Simulation summary

compound	space group	functional	result	measured
Mg3HgTe4	P-43m	derived from AMSET without the carriers' screening of phonons (r2SCAN's bands fitted to HSE06's, with spin-orbit coupling), and from the phonons' Boltzmann equation (r2SCAN+rVV10)	peak figure of merit with electrons at 600 K for the lattice scaled from 300 K 0.271	-
orthorhombic InS	Pnnm	evGW0 from r2SCAN	least direct gap by evGW0 2.60 eV	smallest direct gap 2.58 eV (orthorhombic, single crystal, 10 K, optical absorption)
Hf5O2N5	C2/m, #12	DFT-r2SCAN	bulk modulus 255 GPa	-
SnMnTl2Te4	I-42m, #121	r2SCAN+rVV10	bulk modulus 27 GPa	-